DFT results

Q: What does PBE+D3(BJ) give for Pt₃S₂Se₄ (space group C2/m) (biaxially strained by -0.8% in the (001) plane)?
A: The lattice constant a is 6.366 Å, the lattice constant b is 11.03 Å, the lattice constant c is 4.883 Å, the density is 9.354 g/cm³, the mean distance to the nearest neighbour is 2.452 Å and the shortest distance from S to its first shell of neighbours is 2.405 Å.

Q: What does GGA-PBEsol give for ordered Cd₀.₅Hg₀.₅Te (space group P3m1)?
A: The lattice constant a is 4.593 Å, the lattice constant c is 7.525 Å, the density is 6.864 g/cm³, the mean distance to the nearest neighbour is 2.814 Å, the shortest distance from Te to its first shell of neighbours is 2.810 Å and the longest distance from Te to its first shell of neighbours is 2.823 Å.

Q: What does GGA-PBEsol give for Si₂CSn (space group Pmm2) (under 5 GPa pressure)?
A: The lattice constant a is 3.163 Å, the lattice constant b is 3.886 Å, the lattice constant c is 5.366 Å, the density is 4.704 g/cm³, the mean distance to the nearest neighbour is 2.070 Å and the shortest distance from Sn to its first shell of neighbours is 2.202 Å.

Q: What does r²SCAN give for InAgPt₆ (space group P4/mmm) (biaxially strained by -1% in the (110) plane)?
A: The lattice constant a is 4.014 Å, the lattice constant c is 7.871 Å, the density is 18.24 g/cm³, the mean distance to the nearest neighbour is 2.805 Å, the shortest distance from Ag to its first shell of neighbours is 2.805 Å and the longest distance from Ag to its first shell of neighbours is 2.872 Å.

As measured, ZrCaO3 (Pm-3m) at ambient pressure has a = 4.02 Å (diffraction). As measured, ZrCaO3 (perovskite type, Pnma) at ambient pressure has a density of 4.621 g/cm³ (X-ray cell volume).
Q: What does r²SCAN give for cubic ZrCaO₃ (under 6 GPa pressure)?
A: The lattice constant a is 4.067 Å, the density is 4.427 g/cm³, the mean distance to the nearest neighbour is 2.202 Å, the shortest distance from Zr to its first shell of neighbours is 2.033 Å, the longest distance from Zr to its first shell of neighbours is 2.033 Å and the change in volume is -3.265 %.

Q: What does rev-vdW-DF2 give for ordered SnS₀.₅Se₀.₅ (space group Pmn2₁) (uniaxial strain ε = -0.5% along [001])?
A: The lattice constant a is 4.121 Å, the lattice constant b is 11.53 Å, the lattice constant c is 4.374 Å, the density is 5.568 g/cm³, the mean distance to the nearest neighbour is 2.711 Å and the shortest distance from S to its first shell of neighbours is 2.635 Å.

Q: What does r²SCAN give for Zr₂CSi (space group Pmmn)?
A: The lattice constant a is 3.328 Å, the lattice constant b is 5.168 Å, the lattice constant c is 7.571 Å, the density is 5.676 g/cm³, the mean distance to the nearest neighbour is 2.383 Å and the shortest distance from C to its first shell of neighbours is 2.299 Å.

Task: estimate the PBE+D3(BJ) result for ReMoW₂S₈ (space group Pmm2) (biaxially strained by +1.5% in the (010) plane).
Answer: lattice constant a 3.194 Å, lattice constant b 11.99 Å, lattice constant c 5.538 Å, density 7.095 g/cm³, mean distance to the nearest neighbour 2.403 Å and shortest distance from S to its first shell of neighbours 2.378 Å

Q: What does GGA-PBEsol give for PdZnP4 (space group Pc) (-1% uniaxial strain along [001])?
A: The lattice constant a is 5.947 Å, the lattice constant b is 4.860 Å, the lattice constant c is 7.487 Å, the density is 4.928 g/cm³, the mean distance to the nearest neighbour is 2.248 Å and the shortest distance from P to its first shell of neighbours is 2.204 Å.

Q: What does r²SCAN give for TaLaN₂O (space group Fmmm) (uniaxial strain ε = +1% along [010])?
A: The lattice constant a is 7.900 Å, the lattice constant b is 8.112 Å, the lattice constant c is 8.252 Å, the density is 9.139 g/cm³, the mean distance to the nearest neighbour is 2.149 Å and the shortest distance from Ta to its first shell of neighbours is 2.035 Å.

Task: estimate the GGA-PBEsol result for MoSb₂ (space group Pnnm) (biaxially strained by -1.6% in the (001) plane).
Answer: lattice constant a 6.191 Å, lattice constant b 6.757 Å, lattice constant c 3.212 Å, density 8.392 g/cm³, mean distance to the nearest neighbour 2.672 Å and shortest distance from Sb to its first shell of neighbours 2.672 Å

Q: What does GGA-PBEsol give for TiFe3N (space group Pm-3m)?
A: The lattice constant a is 3.718 Å, the density is 7.411 g/cm³ and the mean distance to the nearest neighbour is 2.013 Å.